Calculated properties

monoclinic LaKGeSe4 (space group P21, no. 4) by HSE06 -> computed bandgap 2.52 eV
tetragonal HfUC2 (space group I41/amd, no. 141) by r2SCAN -> computed bandgap 0.00 eV
SrPtAs (space group P63/mmc) by r2SCAN -> computed bandgap 0.00 eV [experimental value: band gap 0 eV (a metal, no gap)]
rhombohedral GaBN2 (space group R-3m, no. 166) by HSE06 -> computed bandgap 2.93 eV
KSrBiO3 (space group P-3) by DD-r²SCANH with spin-orbit coupling -> computed bandgap 5.28 eV
cubic TlNaRb2Br6 (space group Fm-3m, no. 225) by an optimally tuned hybrid with spin-orbit coupling -> computed bandgap 3.22 eV
rhombohedral PbNaF3 (space group R3c, no. 161) by HSE06 -> computed bandgap 5.74 eV
triclinic Zr2GaLu3F20 (space group P1, no. 1) by r2SCAN -> computed bandgap 6.36 eV
BiCO2I3 (space group P4/mmm) by r²SCAN+D4 -> computed bandgap 0.44 eV
monoclinic Ta2O3BrCl3 (space group Cm, no. 8) by HSE06 -> computed bandgap 3.26 eV
monoclinic Zn2Sr2As3 (space group C2/m, no. 12) by evGW0 -> computed bandgap 0.88 eV
Ag2SrSiSe4 (space group I222) by HSE06 -> computed bandgap 1.02 eV
rhombohedral MgGeF6 (space group R-3, no. 148) by r2SCAN -> computed bandgap 7.20 eV
Zn4BAsO4 (space group I-4) by HSE06 -> computed bandgap 1.84 eV
orthorhombic AlLiTe2 (space group Pmc21, no. 26) by r²SCAN+D4 -> computed bandgap 2.11 eV
Li4HfTe2I4 (space group P2/m) by r2SCAN -> computed bandgap 1.14 eV
orthorhombic SrS2C2N2 (space group Immm, no. 71) by r2SCAN -> computed bandgap 3.32 eV
hexagonal AuBa2PF2 (space group P63/mmc, no. 194) by HSE06 -> computed bandgap 0.45 eV
Li2AgBi (space group F-43m) by HSE06 -> computed bandgap 0.00 eV
NaPbBiF6 (space group P3) by G0W0 with spin-orbit coupling -> computed bandgap 6.29 eV
orthorhombic Pb2NaSbTe4 (space group Cmmm, no. 65) by r²SCAN+rVV10 -> computed bandgap 0.71 eV
trigonal V12Sr19O49 (space group P3, no. 143) by HSE06 -> computed bandgap 2.90 eV
triclinic HgSeO2F (space group P-1, no. 2) by HSE06 -> computed bandgap 3.86 eV
Sr3Sc2O5Cl2 (space group I4/mmm) by DD-r²SCANH with spin-orbit coupling -> computed bandgap 7.19 eV
orthorhombic NaK3S3Cl2 (space group Pmn21, no. 31) by DD-r²SCANH -> computed bandgap 4.18 eV
rhombohedral RbHIBr (space group R3m, no. 160) by HSE06 -> computed bandgap 5.13 eV
CsCuMoO4 (space group F-43m) by HSE06 -> computed bandgap 3.24 eV
Lu2ZrO2I4 (space group P3m1) by HSE06 with spin-orbit coupling -> computed bandgap 0.78 eV
orthorhombic ZrPbS3 (space group Pnma, no. 62) by r2SCAN -> computed bandgap 1.10 eV
monoclinic MgCuBO3 (space group P21/m, no. 11) by HSE06 -> computed bandgap 2.64 eV
cubic Os2TaSc (space group Fm-3m, no. 225) by PBEsol -> computed bandgap 0.00 eV
tetragonal In2Hg2Li (space group I4/mmm, no. 139), NSP calculation by r2SCAN -> computed bandgap 0.00 eV